compound & symmetry & system & measured & theory & remark & result \\
\hline
tetragonal Co$_{2}$Cu & I4/mcm, tetragonal & - & - & DFT (r2SCAN) & doubtful: it includes the strain energy of another functional's geometry & ΔE$_{f}$ 0.40 eV/atom \\
tetragonal BaPdF$_{4}$ & I4/mcm, tetragonal & - & - & DFT (PBE) & doubtful & hole eff. mass (directional harmonic avg.) 5.233 mₑ \\
trigonal Al$_{5}$InSb$_{6}$ & P31m, trigonal & - & - & DFT (LDA) & - & volume 29.5 Å3/atom \\
hcp Fe & - & -1.5% [11$\bar{2}$0] uniaxial strain & - & EAM (force field) & - & lowest ω$_{opt}$(Γ) (< 0 if imaginary) 77.77 cm^-1 \\
Cr3Si & Pm-3n & - & volume = 11.81 Å³/atom (diffraction) & LAK & - & volume 11.5 Å3/atom \\
α-quartz SiO2 & P3221 & +3% uniaxial strain along [0001] & unstrained SiO2 (P3121): volume = 12.56 Å³/atom (diffraction) & DFT (PBE) & - & volume 13.8 Å3/atom \\
Ag2InSn & P4/mmm & +3% biaxial strain in the (001) plane & - & DFT (PBEsol) & - & lattice constant a 4.514 angstrom; length of lattice vector c 4.074 angstrom; ρ 8.986 g/cm³; mean NN distance 3.040 angstrom; shortest Ag–neighbor distance in the first coordination shell 3.040 angstrom; maximum first-shell Ag–neighbour separation r$_{max}$ 3.192 angstrom \\
Ge3P4 & Fd-3m & - & - & DFT (PBEsol) & - & ΔE$_{f}$ 0.21 eV/atom \\
SrAl2Si2 & P-3m1 & - & - & PET-OMAD-S (machine-learned potential) & - & volume 22.1 Å3/atom \\
monoclinic ordered Hf$_{0.5}$Zr$_{0.5}$Se$_{2}$ & C2/m, monoclinic & - & - & PBE+D3(BJ) & without LO-TO splitting & highest phonon wavenumber at q = 0 (without LO–TO splitting) 237 cm^-1 \\
In & I-43d & -3% biaxial strain in the (001) plane, other dimensions held & - & DFT (r2SCAN) & doubtful & strain energy 15.30 meV/atom \\
LaVO3 & Pm-3m & - & - & DFT (r2SCAN) & - & DOS within ~0.2 eV of E$_{F}$ 0.554 states/eV per atom \\
monoclinic W$_{2}$VSi$_{3}$ & Cm, monoclinic & - & - & DFT (PBEsol) & - & volume 13.9 Å3/atom \\
trigonal MgCd$_{2}$S$_{2}$Se & P3m1, trigonal & - & - & vdW-DF-cx & - & lowest ω$_{opt}$(Γ) (< 0 if imaginary) 38.50 cm^-1 \\
orthorhombic PtNiGe$_{2}$ & Pmn2$_{1}$, orthorhombic & - & - & WC & - & volume 15.0 Å3/atom \\
monoclinic GaAl$_{3}$PSb$_{2}$As & Pm, monoclinic & - & - & DFT (r2SCAN) & - & volume 25.2 Å3/atom \\
tetragonal SrSbP & P4/nmm, tetragonal & +2.4% equibiaxial strain in (001), other strain components zero & - & LAK & - & strain energy 11.56 meV/atom; mean in-plane stress σ$_{∥}$ (positive = tensile) 2.502 GPa \\
Co & Cmcm & - & Co (phase not stated): ordered moment = 1.71 μB (for Co, net of 3d and 4s parts, neutron diffraction) & MS2 & - & DOS within ~0.2 eV of E$_{F}$ 0.717 states/eV per atom; average v$_{F}$ 3.893 10⁵ m/s; spin polarization ratio near the Fermi energy -57.60 %; largest local spin magnetic moment μ$_{spin}$ 1.797 μB \\
monoclinic RuPdNi$_{2}$Ge$_{4}$ & Pm, monoclinic & - & - & PET-OMat-S (machine-learned potential) & - & G$_{VRH}$ 45.35 GPa; polycrystalline Young's modulus (Hill) 122.4 GPa; ν$_{H}$ 0.350; longitudinal wave velocity of the polycrystalline aggregate 4.775 km s⁻¹; polycrystalline transverse sound velocity 2.295 km s⁻¹; θ$_{D}$ from elastic constants 312.6 K \\
monoclinic W$_{3}$MoS$_{2}$Se$_{6}$ & Pm, monoclinic & under uniaxial strain of +4.5% in the [010] direction, other dimensions fixed & - & GFN1-xTB (tight binding) & - & CBM effective mass 0.86 mₑ \\
monoclinic Ag$_{3}$Cu$_{3}$Sn$_{2}$ & Pm, monoclinic & +1.6% (001) biaxial strain & - & DFT (PBEsol) & - & volume 16.2 Å3/atom \\
rhombohedral ordered In$_{0.25}$Al$_{0.75}$Sb & R3m, rhombohedral & - & - & DFT (PBE) & - & computed band-gap energy 0.57 eV \\
monoclinic InScO$_{3}$ & C2/m, monoclinic & - & - & DFT (PBEsol) & - & hole eff. mass (directional harmonic avg.) 2.717 mₑ \\
KMgP & P4/nmm & -4.5% biaxial strain in the (110) plane & unstrained KMgP (P4/nmm): a = 4.446, c = 7.544 Å & DFT (PBEsol) & - & lattice constant a 4.371 angstrom; length of lattice vector c 7.185 angstrom; ρ 2.289 g/cm³; mean NN distance 2.788 angstrom; shortest Mg–neighbor distance in the first coordination shell 2.587 angstrom; maximum first-shell Mg–neighbour separation r$_{max}$ 2.587 angstrom \\